GGA-PBEsol predicts that ordered GaAs₀.₅Sb₀.₅ (space group P3m1, #156) (at 4 GPa) has a mean atomic volume of 24.1 Å³ per atom. r²SCAN gives InTlAl₃Sb₅ (space group Imm2, #44) a formation enthalpy of -0.18 eV atom⁻¹. HSE predicts that Ba2ErPO6 (space group Fm-3m) has a largest local magnetic moment (spin contribution) of 2.939 μB. r²SCAN predicts that C49 hafnium digermanide ([001] axis strained uniaxially by +2%) has an a-axis lattice constant of 3.765 Å, a length of lattice vector b of 14.94 Å, a cell parameter along the c axis of 3.828 Å, a mass density of 9.989 g/cm^3, a mean distance to the closest neighbouring atom of 2.689 Å and a minimum first-shell coordination distance d_min of Ge of 2.608 Å. As measured, HfGe2 (Cmcm) has a = 3.815, b = 15.004, c = 3.78 Å (diffraction, on the paper's own axes). HISS+SOC predicts that Ta₂NbW₃ (space group Cmmm, #65) has a DOS within ~0.2 eV of EF of 0.652 states/eV per atom. GGA-PBEsol gives AlGaNP (space group P1, #1) (remark: without LO-TO splitting) a highest phonon wavenumber at q = 0 (without LO–TO splitting) of 660 1/cm. MACE-MPA-0 (machine-learned potential) predicts that ScAl₄As₅ (space group I4̄, #82) has a single-crystal elastic constant C44 of 28.19 GPa, a Poisson's ratio from the Hill-averaged bulk and shear moduli of 0.369, a polycrystalline longitudinal elastic wave velocity vl of 5.237 km s⁻¹, a vt (polycrystal) of 2.385 km s⁻¹ and a Debye temperature (elastic) of 276.0 K. SevenNet-l3i5 (machine-learned potential) gives ordered Sn₀.₃Si₀.₇ (space group I4̄m2, #119) a formation enthalpy of 0.11 eV atom⁻¹. AM05 predicts that YCuInAl4 (space group P4/mmm) has a DOS within ~0.2 eV of EF of 0.389 states/eV per atom. r²SCAN gives CoPt4Ni (space group P4/mmm) (+2.25% uniaxial strain along [100], other dimensions held) a lowest optical-branch frequency at the BZ center (negative for an imaginary mode) of 33.92 1/cm. TASK predicts that BeZnTe₂ (space group R3m, #160) has a calculated direct gap Eg,dir of 3.279 eV. GGA-PBEsol gives Sr₂Pd₂SbAs (space group C2/m, #12) a maximum zone-centre phonon frequency ω_max of the modelled cell of 234.1 1/cm and a mixing energy relative to SrPdSb and SrPdAs in the P63/mmc structure of 5.860 meV/atom. PET-MAD-S 1.6 (machine-learned potential) gives Mg₂ZnCd₃Se₃Te₃ (space group Cm, #8) a lowest optical-branch frequency at the BZ center (negative for an imaginary mode) of 42.61 1/cm. r²SCAN gives tetragonal PbTiO3 (space group P4mm) (+4.5% biaxial strain in the (110) plane) (remark: doubtful: two programs disagree under PBEsol) a cell parameter along the c axis of 4.552 Å. In experiments on unstrained PbTiO3 (tetragonal, P4mm), a = 3.902, c = 4.147 Å. SG4 predicts that CuBSSe (space group I212121) (remark: doubtful: it includes the strain energy of another functional's geometry) has a formation enthalpy of -0.24 eV atom⁻¹. r²SCAN gives Hf₂V₂CN₂ (space group Imm2, #44) a mean atomic volume of 11.7 Å³ per atom. HSE06+D3(BJ) predicts that rhombohedral Bi2Te3 (space group R-3m) (+1.5% uniaxial strain along [11-20]) has a mean atomic volume of 32.5 Å³ per atom. Experimentally, unstrained Bi2Te3 (R-3m) has a volume of 33.95 Å³/atom (diffraction). MACE-MPA-0+D3(BJ) (machine-learned potential) predicts that Y₃AlGeO₈ (space group Cm, #8) (remark: without LO-TO splitting) has a highest phonon wavenumber at q = 0 (without LO–TO splitting) of 706 1/cm. GGA-PBEsol gives CaOF (space group C2/m, #12) a bulk modulus K of 92 GPa. rev-vdW-DF2 gives lead monotelluride (space group P6₃/mmc, #194) (+1.2% (112̄0) biaxial strain) a lowest optical-branch frequency at the BZ center (negative for an imaginary mode) of -43.10 1/cm. r2SCANh gives lithium hexafluorotitanate (space group P3̄1m, #162) a calculated band gap Eg of 6.35 eV. PET-OMAD-S (machine-learned potential) gives ordered Mg₀.₇₅Zn₀.₂₅O (space group P4̄3m, #215) (at 8 GPa) a mean atomic volume of 11.3 Å³ per atom. PET-OMat-S (machine-learned potential) gives chalcopyrite beryllium silicon nitride (at 5 GPa) a mean atomic volume of 8.3 Å³ per atom. In the lab, BeSiN2 (Pna21) at ambient pressure shows a volume of 8.36 Å³/atom (diffraction). r2SCAN+rVV10 predicts that SrPbSb₂O₄Cl₂ (space group Amm2, #38) has a CBM effective mass of 0.60 m_0.